Calculated properties

We ran DFT (r2SCAN) on SnInSc [Cmcm, orthorhombic] and found that its E_form is -0.48 eV atom⁻¹.
We ran DFT (r2SCAN) on CuNbZr [P4/nmm, tetragonal] and found that its E_form is -0.08 eV atom⁻¹.
We ran DFT (r2SCAN) on C15 Co2Ti [Fd-3m, cubic] and found that its E_form is -0.22 eV atom⁻¹.
We ran DFT (r2SCAN) on Zr7Ba2O16 [R-3, rhombohedral] and found that its E_form is -3.65 eV atom⁻¹.
We ran DFT (r2SCAN) on Ti2GaN [P63/mmc] and found that its E_form is -1.31 eV atom⁻¹.
We ran HSE06+D3 on Sn2TeI2 [R-3m, rhombohedral] and found that its E_form is -0.42 eV atom⁻¹.
When ZnLi2GeO4 [Pc, monoclinic] is calculated with hybrid DFT (HSE06), the E_form is -1.95 eV atom⁻¹.
When AlFeCa2PO3 [P4/nmm, tetragonal] is calculated with DFT (r2SCAN), the E_form is -2.52 eV atom⁻¹.
When kagome SnCo is calculated with DFT (r2SCAN), the E_form is 0.06 eV atom⁻¹. In the lab, SnCo (P6/mmm) shows a formation enthalpy of -30.1 kJ/mol (298 K).
We ran DFT (r2SCAN) on Ru3Si [Fm-3m, cubic] and found that its E_form is -0.02 eV atom⁻¹.
We ran DFT (r2SCAN) on HfPbS3 [Pnma, orthorhombic] and found that its E_form is -1.36 eV atom⁻¹.
When Bi2Ca2O5 [P-1, triclinic] is calculated with r2SCAN+rVV10, the E_form is -2.22 eV atom⁻¹.
We ran r2SCAN+rVV10 on AuLaSb2 [P4/nmm, tetragonal] and found that its E_form is -0.87 eV atom⁻¹.
We ran hybrid DFT (HSE06) on GaCdSbTe [R3m, rhombohedral] and found that its E_form is -0.38 eV atom⁻¹.
When ordered BeTe0.5Se0.5 [I-42d, tetragonal] is calculated with r2SCAN+rVV10, the E_form is -0.68 eV atom⁻¹.
We ran DFT (PBEsol) on Cu2YGe2 [I4/mmm, tetragonal] and found that its E_form is -0.57 eV atom⁻¹.
When Sr2SiS4 [P21/m, monoclinic] is calculated with DFT (r2SCAN), the E_form is -1.82 eV atom⁻¹.
We ran HSEsol on GaCd2CuTe4 [I-4, tetragonal] and found that its E_form is -0.46 eV atom⁻¹.
When Ag6TeO8 [P-1, triclinic] is calculated with r2SCANh, the E_form is -0.39 eV atom⁻¹.
When Ru3Ge7 [Im-3m] is calculated with DFT (r2SCAN), the E_form is -0.16 eV atom⁻¹.
When β-La2WO6 [P212121] is calculated with hybrid DFT (HSE06), the E_form is -3.08 eV atom⁻¹. As measured, La2WO6 (phase not stated) has a formation enthalpy of -2807 kJ/mol.
We ran r2SCAN+rVV10 on ScZr2Te4 [C2/m] and found that its E_form is -1.20 eV atom⁻¹.
We ran r2SCAN+rVV10 on Rb2SnO3 [Cmcm] and found that its E_form is -1.82 eV atom⁻¹.
When Zn2SrLi2Si2 [C2/m, monoclinic] is calculated with DFT (r2SCAN), the E_form is -0.29 eV atom⁻¹.
When Mg2Zr3O8 [P63mc] is calculated with r2SCANh, the E_form is -3.39 eV atom⁻¹.
When Sn4As3 [R-3m, rhombohedral] is calculated with r2SCAN+rVV10, the E_form is -0.09 eV atom⁻¹.
We ran r2SCAN+rVV10 on SmPO4 [P6222, hexagonal] and found that its E_form is -3.28 eV atom⁻¹. Experimentally, SmPO4 (monazite, P21/c) has a formation enthalpy of -1966 kJ/mol (powder, 298.15 K, high temperature drop solution calorimetry).
When Sr3BiO [Pm-3m] is calculated with r2SCAN+rVV10, the E_form is -1.69 eV atom⁻¹.
When NbBa2Li3N4 [C2/c, monoclinic] is calculated with r2SCANh, the E_form is -0.99 eV atom⁻¹.
When HfZr3C2 [P-3m1] is calculated with DFT (r2SCAN), the E_form is -0.70 eV atom⁻¹.
We ran DFT (r2SCAN) on HgCuS2 [I-42d, tetragonal] and found that its E_form is -0.21 eV atom⁻¹.
When Al2BeS4 [I-42m, tetragonal] is calculated with hybrid DFT (HSE06), the E_form is -1.21 eV atom⁻¹.